crystal & space group & case & functional & remark & result & lab value \\
\hline
YSbO$_3$(0001) slab & No. 148 & - & r²SCAN+rVV10 & - & ionisation potential from a semi-local functional 5.68 eV; CBM depth below vacuum (semi-local functional) 2.07 eV & - \\
MgZnO2 & C2/m & - & r2SCAN & - & mass density 5.32 g cm⁻³; formation energy ΔE$_{cp}$ relative to the most competing phases 47 meV atom⁻¹; E$_{coh}$ 4.47 eV/atom & - \\
NiPtGe & P-62m & (21-31) surface, no spin & r2SCAN & - & surface energy γ 1.4 J/m² & - \\
BiAuW$_2$O$_8$ & No. 15 & $\mathrm{Nb_{W}}$ center & the study of a defect (r²SCAN, along one configuration coordinate) & - & Huang-Rhys factor of the defect 19.7 & - \\
CsRbNb$_2$N$_4$ & No. 61 & - & r2SCAN & - & computed E$_{gap}$ 2.2 eV & - \\
EuRu2As2 & I4/mmm & - & r2SCAN & - & magnetic moment per atom 1.4 μB/atom & saturation moment per atom 1.352 μB (polycrystal, 2 K, SQUID magnetometry in 10 kOe) \\
SrLa$_3$Ga$_6$ & No. 38 & - & r2SCAN & - & mean atomic volume 26 Å3/atom & - \\
TbAl3 & R-3m & - & r2SCAN & 4f levels left out & computed E$_{gap}$ 0.0 eV & - \\
MoC gate on 2.2 nm of HfO$_2$ over 1 nm of SiO$_2$ with a capping plane containing 2 Y and a contact plane containing 1 Ta and 3 Ti & - & - & VASP (PBE) & - & threshold voltage (Vt) 0.249 V; log₁₀ J$_g$ -7.26 A/cm²; effective WF 4.48 eV & - \\
Rb$_2$AgSbCl$_6$ & No. 14 & - & r²SCAN+rVV10 & - & mean atomic volume 29 Å3/atom & - \\
ThBeAsN & R-3m & - & HSE06+D3 & - & computed E$_{gap}$ 1.5 eV & - \\
TaVO$_5$ & No. 15 & - & HSE06 & - & computed direct band gap 3.84 eV & - \\
TlCuZr2Se4 & R3m & - & r2SCAN & - & ΔH$_f$ -1.1 eV/atom & - \\
Li2BeO2 & I-42d & (112) surface & r2SCAN & - & surface energy γ 0.8 J/m² & - \\
TbCo2As2 & I4/mmm & - & r2SCAN & 4f moments left out & largest atomic magnetic moment 0.94 μB; net magnetization 0.26 T; magnitude of the spin polarization at the Fermi level 1 %; magnetic energy difference ΔE = E$_{other}$ − E$_{FM}$ (lowest-energy other order) 7 meV per magnetic atom & - \\
Li$_3$LaAs$_2$ & No. 164 & - & r2SCAN & - & mean atomic volume 19 Å3/atom & - \\
CaCo$_2$Si$_2$(103) slab & No. 139 & no spin & r2SCAN & - & surface energy γ 1.6 J/m² & - \\
YPt2Pb & P63/mmc & - & r²SCAN+rVV10 & - & magnetic moment per atom 0.0 μB/atom & - \\
NV⁻ in 3C-SiC at (−1, −1, 0)% strain & - & - & VASP (PBE, k-mesh) & - & Stark dipole moment along z 0.276 D & - \\
Hf$_2$N$_2$Te(001) slab & No. 139 & another cut & r²SCAN+rVV10 & - & surface energy γ 1.6 J/m² & - \\
LaYCu$_4$ & No. 191 & - & r2SCAN & - & mean atomic volume 19 Å3/atom & - \\
beta-WP$_2$ & - & - & r²SCAN+rVV10 & - & mean atomic volume 15 Å3/atom & volume 14.64 Å³/atom (diffraction) \\
BaZnBr$_4$ & No. 52 & - & r²SCAN+rVV10 & - & ΔH$_f$ -1.8 eV/atom & - \\
Be-doped (10^16.7 cm⁻³) GaAs alloyed with 20% GaP and grown at 1000 °C with an anion share of 0.4 & - & - & VASP (PBEsol with hybrid band edges) & - & log₁₀(p/cm⁻³) 16.69; supersaturation Δμ -1.50 eV & - \\
marcasite-type NiAs$_2$ & - & - & r²SCAN+rVV10 & - & mass density 7.17 g cm⁻³; formation energy ΔE$_{cp}$ relative to the most competing phases -60 meV atom⁻¹; E$_{coh}$ 3.98 eV/atom; total density of states (TDOS) at E$_F$ 0.38 per eV per atom & density 6.97 g/cm³ (rammelsbergite) \\
Tl$_2$SiSe$_3$ & No. 2 & - & r²SCAN+rVV10 & - & magnetic moment per atom 0.0 μB/atom & - \\
Cs$_5$GdO$_4$ & No. 2 & $\mathrm{O_{i}}$ center & r2SCAN & - & interstitial oxygen binding energy 0.89 eV; V(host + one O atom) − V(host) 6.9 Å3; change in total magnetization of the cell upon insertion of one O atom 0.00 μB & - \\
B20 RuGe(111) slab & No. 198 & - & r²SCAN+rVV10 & may be polar & surface energy γ 2.3 J/m² & - \\
La2Rh2Ga & Immm & - & r2SCAN & - & magnetic moment per atom 0.0 μB/atom & - \\
Heusler Au$_2$CuAl & - & - & r2SCAN & - & ΔH$_f$ -0.3 eV/atom & - \\
Hg2AsCl2 & C2/m & - & r2SCAN & - & magnetic moment per atom 0.0 μB/atom & - \\
Sr$_2$Sb$_2$O$_7$ weberite & - & ion: Cu, by: interstitial & the learned potential PET-MAD (on structures that it relaxed and DFT didn't) & - & Cu interstitial migration energy E$_m$ (machine learning interatomic potential) 1.28 eV; ML-potential 3D percolation barrier for interstitial Cu migration 2.06 eV & - \\